| compound | symmetry | system | method | result | observed |
|---|---|---|---|---|---|
| In₁₄CrGe₆S₂₈ | P1̄ | - | r2SCANh | density 4.51 g/cm³; energy above competing phases 91 meV/atom | - |
| C36 TaZn₂ | - | (112̄0) slab | BEEF-vdW, on RPBE's structures | adsorption energy of OH by BEEF-vdW -2.03 eV; adsorption energy of Cl by BEEF-vdW -2.43 eV; adsorption energy of Cl less that of OH by BEEF-vdW -0.40 eV | - |
| Mg4TiTaN6 | C2 | - | r²SCAN | bulk modulus 193 GPa | - |
| L12 Pt3Pb | Pm-3m | - | r²SCAN | volume 17.1 Å³ per atom | volume = 16.71 Å³/atom (diffraction) |
| tritin tetraoxide (Sn₃O₄) | P2₁/c | - | r2SCAN+rVV10 | computed band gap 2.08 eV | Sn3O4 (P21/c): band gap = 2.46 eV (powder, nanostructure, UV-vis diffuse reflectance) |
| Mo₃B | Cmcm | - | r²SCAN | volume 13.1 Å³ per atom | - |
| Ba₄As₂Br | R3̄m | - | r2SCAN+rVV10 | net moment 0.00 μB per atom | - |
| GaAlSe₂S | P3̄m1 | - | HSE | computed band gap 2.28 eV | - |
| Pd₂GaSn₃ | R3̄m | (0001) slab | r²SCAN | surface energy 0.49 J/m² | - |
| HgCd₂F₆ | Immm | - | r2SCAN+rVV10 | bulk modulus 115 GPa | - |
| GdCd₇Zn₈AsTe₇Se₈ | Cm | (101) slab | r2SCAN+rVV10 | surface energy 0.50 J/m² | - |
| Sn4B2O11 | P2 | - | HSE | computed band gap 3.27 eV | - |